formula & symmetry & case & theory & volume [Å³ per atom] & measured \\
\hline
Zn3PSb & Pmm2 & -2.4% biaxial strain in the (001) plane & DFT (PBEsol) & 20.1 & - \\
Ir2ZnB2 & I4/mmm & - & WC & 11.0 & volume 11.08 Å³/atom (diffraction) \\
Zn3CdS3Se & Amm2 & - & PET-MAD-S 1.6 (machine-learned potential) & 21.7 & - \\
TaSi4C3Ge2 & R3m & - & GFN1-xTB (tight binding) & 14.2 & - \\
InSbS4 & Cmmm & under 8 GPa & DFT (PBEsol) & 21.2 & - \\
B2NAs & P3m1 & - & rev-vdW-DF2 & 12.1 & - \\
In2AsSb & P-4m2 & - & DFT (r2SCAN) & 31.8 & - \\
TiSiC2 & R3m & -1% (0001) biaxial strain & optB88-vdW & 11.9 & - \\
indium(II) telluride & P-6m2 & - & DFT (LDA) & 34.3 & InTe (Fm-3m): volume 29.22 Å³/atom (diffraction) \\
MgIn2GeO6 & P-6m2 & - & DFT (PBEsol) & 11.9 & - \\
simple cubic Ge & Pm-3m & - & DFT (PBEsol) & 19.0 & Ge (Fd-3m): volume 22.64 Å³/atom (298 K, diffraction) \\
cubic barium zirconium oxide & Pm-3m & -2% (111) biaxial strain & MACE-MPA-0 (machine-learned potential) & 15.1 & unstrained BaZrO3 (Pm-3m): volume 14.73 Å³/atom (diffraction) \\